DFT results

r2SCAN+D4, averaged at 300 K gives Y<sub>2</sub>GeBr<sub>2</sub> (space group #166) an average hole effective mass of 1.11 m_e.
r2SCAN, from the Fermi surface predicts that La3Ru (space group Pnma) has an average unscreened plasma frequency of 1.78 eV.
a calculation of effective masses (r2SCAN on HSE06's structure, without spin-orbit coupling) gives AgCuZrS<sub>3</sub> (space group #51) an energy separation between the VBM and the opposite-spin valence band edge of 0.00 eV and an average effective mass of the heavier carrier (r2SCAN) of 0.59 m_e.
r2SCAN with independent particles and HSE06's gap gives MgTi<sub>5</sub>Sb<sub>2</sub>O<sub>16</sub> (space group #65) a high-frequency dielectric constant ε<sub>∞</sub> in the independent-particle approximation of 4.97, an Abbe number of 19.7, a variation of the optical absorption onset with polarisation of 0.05 eV, a maximum theoretical power conversion efficiency (PCE) of a solar absorber layer 500 nm thick of 0.1 % and an absorption coefficient at 589 nm of 0.00 per μm.
r2SCAN, of the electrons alone, at long wavelengths gives LiCaP (space group #194) a n<sub>max</sub> − n<sub>min</sub> of 0.277 and a n of 2.729.
a learned potential, on a structure that the potential relaxed and DFT didn't gives Cs<sub>2</sub>PdBi<sub>6</sub> (space group #174) a volume of the MLFF-optimized structure without DFT optimization of 38.15 Å³/atom, an E<sub>f</sub> (MLIP energy and geometry, not DFT-relaxed) of -0.173 eV per atom and a MLIP energy above competing phases (MLIP-relaxed structure, no DFT relaxation) of 179 meV/atom.
PBEsol gives MgAl<sub>2</sub>Ge<sub>3</sub> (space group #10) a volume per atom of 17.7 Å³/atom.
G0W0 from r2SCAN (with r2SCAN's spin-orbit coupling added) predicts that BaGaGeH (space group #156) has a theoretical G0W0+SOC direct band gap of 1.14 eV.
r2SCAN+rVV10 predicts that fluorite calcium difluoride has a volume per atom of 13.2 Å³/atom. When it is measured, the volume is 13.59 Å³/atom (298 K, diffraction).
r2SCAN+rVV10 with independent particles and HSE06's gap, where absorption reaches 1 per μm gives Li<sub>4</sub>SrSb<sub>2</sub> (space group #166) (remark: by direct transitions alone, 1.16 eV above the indirect gap) an optical absorption edge taken at α = 1 μm⁻¹ of 2.33 eV.
r2SCAN predicts that KNa<sub>4</sub>InO<sub>4</sub> (space group #111) has a volume per atom of 16.3 Å³/atom.
vdW-DF3-opt2 predicts that ordered TaSe<sub>1.5</sub>S<sub>1.5</sub> (space group #6) has a volume per atom of 19.6 Å³/atom.